r2SCAN predicts that Si in Ia-3 (+3.6% uniaxial strain along [001]) has a mean atomic volume of 19 A^3/atom. In experiments on unstrained Si (Ia-3), the volume is 18.26 Å³/atom (diffraction).

r2SCAN predicts that Cs2SCl4Br2 in #139 has a mean atomic volume of 32 A^3/atom.